First-principles data

When In2N4ScY in R-3m (+1.6% uniaxial strain along [0001], other dimensions held) is calculated with PBEsol, the calculated smallest direct gap is 1.783 eV.
We ran r2SCAN on Ca2CuIO2 in R-3m and found that its volume is 20.8 Å³/atom.
We ran PBEsol on Mg6ScY in P4/mmm and found that its lowest optical phonon at the zone centre (negative if imaginary) is 98.28 cm⁻¹.
When CaCoF6 in R-3m is calculated with PBEsol+SOC, the density of states within about 0.2 eV of the Fermi level is 0.650 states/eV per atom, the largest spin moment on one atom is 0.725 μB and the largest orbital moment on one atom, in size is 0.197 μB.
When L12 MnNi3 in Pm-3m (-2% uniaxial strain along [110]) is calculated with optB88-vdW, the volume is 11.1 Å³/atom. In the lab, unstrained MnNi3 (Pm-3m) shows a volume of 11.60 Å³/atom (diffraction).
When CrIn2N3Y6 in C2/m is calculated with MACE-MPA-0 (machine-learned potential), the transverse speed of sound in a polycrystal is 2.729 km/s and the elastic Debye temperature is 329.0 K.
We ran PBEsol+SOC on AgCuMnSiTe4 in I-4 and found that its density of states within about 0.2 eV of the Fermi level is 0.087 states/eV per atom, its largest spin moment on one atom is 4.176 μB and its largest orbital moment on one atom, in size is 0.042 μB.
We ran HSE06 on CdMg2O3 in P3m1 and found that its lowest optical phonon at the zone centre (negative if imaginary) is 71.27 cm⁻¹.
We ran PET-OMat-S (machine-learned potential) on Hf2NZn in R-3m (+1.2% biaxial strain in the (0001) plane) (remark: without LO-TO splitting) and found that its highest zone-center phonon frequency is 508 cm-1.
We ran HISS on Bi12SnO20 in I23 and found that its calculated smallest direct gap is 4.639 eV, its hole mass (harmonic mean over directions) is 0.954 m_e, its shear modulus (Hill average) is 33.92 GPa, its Young's modulus (Hill average) is 86.30 GPa, its elastic constant C11 is 134.2 GPa and its elastic constant C12 is 27.66 GPa.
We ran HSE06 on InNTi2 in P63/mmc and found that its density of states within about 0.2 eV of the Fermi level is 0.399 states/eV per atom.
We ran LDA on AsB4PSb2 in Amm2 and found that its hole mass (harmonic mean over directions) is 0.234 m_e.
We ran PBEsol on CsCl-type GaIr and found that its bulk modulus is 245 GPa.
We ran r2SCAN on Al3InMg2O8 in Cm (on the lattice of Mg2Al3GaO8) and found that its mean distance to the nearest neighbour is 1.892 Å and its mean distance from the In site to its 6 nearest neighbours is 2.114 Å.
When InYAl in P63/mmc is calculated with HSE06, the lowest optical phonon at the zone centre (negative if imaginary) is 52.29 cm⁻¹.
We ran HSE06 on AgBaLaS3 in Cmcm (+3% uniaxial strain along [001], other dimensions held) and found that its mean distance to the nearest neighbour is 2.710 Å, its shortest distance from S to its first shell of neighbours is 2.537 Å and its longest distance from S to its first shell of neighbours is 3.155 Å.
We ran LDA on CoY3Zn2 in P4/mmm and found that its calculated band gap is 0.00 eV.
When Hf2In2N in R-3m is calculated with MACE-MPA-0 (machine-learned potential), the formation energy is -0.81 eV/atom.
When IO6ScSn in P312 (-1.2% biaxial strain in the (0001) plane) is calculated with PBEsol, the energy relative to the unstrained cell is 2.990 meV/atom and the mean in-plane stress, positive in tension is -2.848 GPa.
We ran r2SCAN on RbAlPH in P63mc and found that its static dielectric constant is 7.8.
When CdLa2Si2 in Immm is calculated with vdW-DF-cx, the volume is 24.1 Å³/atom.
When MoPt in Pmma is calculated with HISS, the calculated band gap is 0.00 eV.
We ran SCAN+rVV10 on MgRh5 in R32 and found that its density of states within about 0.2 eV of the Fermi level is 1.315 states/eV per atom.
We ran PBEsol on Be2SeTe in I-42d (+0.75% biaxial strain in the (100) plane) and found that its energy relative to the unstrained cell is 0.819 meV/atom and its mean in-plane stress, positive in tension is 0.896 GPa.
We ran PBEsol on MnFeInGa in Pmmm (-2% biaxial strain in the (010) plane) (remark: without LO-TO splitting) and found that its highest zone-center phonon frequency is 255 cm-1.
When InS2Sb in P4/mmm is calculated with PBEsol+D3(BJ), the formation energy is -0.35 eV/atom.
When Ni3Rh in Pm-3m is calculated with LDA, the net magnetic moment is 0.62 μB/atom.
When CaI6MgV in P312 (+2% biaxial strain in the (0001) plane, other dimensions held) is calculated with r²SCAN+rVV10, the net magnetic moment is 0.33 μB/atom.
We ran HSE06+D3 on Hf2S6Sn in P-3m1 and found that its lowest optical phonon at the zone centre (negative if imaginary) is 12.12 cm⁻¹.
When ILi6O5P in F-43m is calculated with SOGGA, the mean electron effective mass is 0.52 m_e.
When F4MgRbTl in I4mm (+1.2% biaxial strain in the (001) plane) is calculated with r2SCAN, the lowest optical phonon at the zone centre (negative if imaginary) is 49.96 cm⁻¹, the mean electronic relative permittivity is 2.600, the long-wavelength refractive index (mean over directions) is 1.613 and the birefringence (extraordinary less ordinary index) is -0.050.
When omega-phase titanium is calculated with PBEsol, the volume is 16.5 Å³/atom. Experiment gives Ti (P63/mmc) a volume of 17.66 Å³/atom (diffraction).